Calculated properties

Compound; Symmetry; Case; Method; Remark; Result; lab value
PbSnSSe; R3m; -; PBE; -; lowest optical phonon at the zone centre (negative if imaginary) 26.32 cm⁻¹; -
rhombohedral CsCrS2; R-3m; (11-20) facet, slab thickness = 7.3 Å; SCAN; -; net magnetic moment 0.8 μB/atom; -
monoclinic Sn2SSe3; Pc; 2D sheet, 2-layer slab; r²SCAN+D3(BJ); -; hole mass (harmonic mean over directions) 0.396 m_e; -
rutile TiO2; P4_2/mnm; (001) facet, slab thickness = 8.8 Å; PBEsol; -; electron affinity 3.9 eV; TiO2 (rutile, P42/mnm): electron affinity 3.9 eV (approximate)
rhombohedral Cd2Hg3Te5; R3m; Al substitutional on Hg (Al_Hg) (site 3 of 3), 16.7% Al doping; PBEsol; -; "lattice constant a 4.626 Å; lattice constant c 55.45 Å; mean distance from the doped site to its 4 nearest neighbours 2.728 Å; change in volume per atom -0.612 %"; -
hexagonal WSiC2; P6_3mc; Cr substitutional on W (Cr_W), 1-in-8 replacement; PBE; -; "lattice constant a 3.109 Å; lattice constant c 11.16 Å; mean distance from the doped site to its 4 nearest neighbours 2.000 Å; change in volume per atom -0.860 %"; -
rhombohedral LaScH4; R-3m; (11-20) facet, slab thickness = 5.5 Å; PBE; -; surface energy 0.8 J/m2; -
B1 AlN; -; (001) facet, slab thickness = 10.1 Å; PBE0@PBE; -; calculated smallest direct gap 5.137 eV; AlN (F-43m): smallest direct gap 5.93 eV (film, spectroscopic ellipsometry)
Ge3Sn; P-3m1; (10-10) surface, 3.6 Å film, hydrogen-capped; HSE06; -; ionization energy 5.2 eV; -
Sc2S3; Fddd; Pb substituting for Sc (site 2 of 2), 1 in 16; HSEsol; doubtful; "net spin moment of the cell 0.000 μB; largest spin moment on one atom 0.000 μB"; -
monoclinic Zn3Si2GeN6; C2/m; -; LDA; doubtful: it includes the strain energy of another functional's geometry; formation energy -0.5 eV/atom; -
cubic Cu4OSe; P-43m; (110) facet, slab thickness = 13.2 Å; PBEsol+D3; -; ionization energy 5.0 eV; -
HfTiS4; Cmmm; V substituting for Hf, 1 in 4; PBEsol; doubtful: the moment doesn't fit the electron count, so bands are partly filled on this k-mesh; "net spin moment of the cell 0.556 μB; largest spin moment on one atom 0.413 μB"; -
orthorhombic PtPdSi2; Pmc2_1; (010) facet, slab thickness = 18.0 Å; PBEsol; -; surface energy 2.3 J/m2; -
cubic BeFeCoSi; F-43m; (110) facet, slab thickness = 3.8 Å; PBEsol; doubtful; work function 5.0 eV; -
Ge4SSe3; Pmc21; sheet, 2 layers; optB88-vdW; doubtful; ionization energy 4.9 eV; -
trigonal Ag2F; P-3m1; (10-10) facet, slab thickness = 5.0 Å; SevenNet-l3i5 (machine-learned potential); -; surface energy 0.5 J/m2; -
orthorhombic Sr2CrO4Cl; Pbcm; neutral vacant O site (Va_O) (site 2 of 2), 32 atoms per supercell, pure elements as reference; PBEsol; -; formation energy 4.6 eV; -
TiRuO4; Cmmm; (010) surface, 9.9 Å film; HSE06; -; net magnetic moment 0.3 μB/atom; -
cubic TiNiSi; F-43m; -; PBEsol; doubtful; static dielectric constant 28; -
post-perovskite CaIrO3; -; neutral vacant O site (Va_O) (5-fold site), 30 atoms per supercell, pure elements as reference; SevenNet-0 (machine-learned potential); -; formation energy 2.9 eV; -
hexagonal BaS; P6_3/mmc; (11-20) facet, slab thickness = 4.4 Å; HSE06@PBE; -; calculated band gap 3.5 eV; bulk BaS (rock salt, Fm-3m): band gap 3.78 eV (indirect)
beta-Ga2O3; C2/m; -; HSE06@PBE; -; calculated smallest direct gap 4.100 eV; smallest direct gap 4.76 eV (β, monoclinic)
WMoS3O; -; 2D sheet; PBEsol; -; calculated band gap 1.5 eV; -
rhombohedral BiSbSeTe2; R3m; 2D sheet, layer number N = 1; PBE+D3(BJ); -; hole mass (harmonic mean over directions) 0.521 m_e; -
tetragonal Si5C; I-4m2; (100) facet, slab thickness 7.1 Å, H-passivated; PBEsol; -; ionization energy 4.0 eV; -
monoclinic ZrSn2S6; C2/m; -; HSE06@PBE; -; calculated band gap 1.3 eV; -
tetragonal BaCo2As2; I4/mmm; (101) facet, slab thickness = 11.1 Å; WC; -; calculated band gap 0.0 eV; bulk BaCo2As2 (I4/mmm): band gap 0 eV (a metal, no gap)
rhombohedral SiGe; R-3m; -; HSE06@PBE; -; calculated smallest direct gap 1.127 eV; -
D022 TaAl3; I4/mmm; (100) facet, slab thickness = 3.9 Å; PBEsol; -; density of states within about 0.2 eV of the Fermi level 1.010 states/eV per atom; -
tetragonal InPb4Te5; I4/mmm; (110) facet, slab thickness = 9.6 Å; PBEsol; -; density of states within about 0.2 eV of the Fermi level 0.214 states/eV per atom; -
orthorhombic MgB2; Cmmm; -; PET-OMat-S (machine-learned potential); -; volume 10 Å³/atom; MgB2 (P6/mmm): volume 9.68 Å³/atom (diffraction)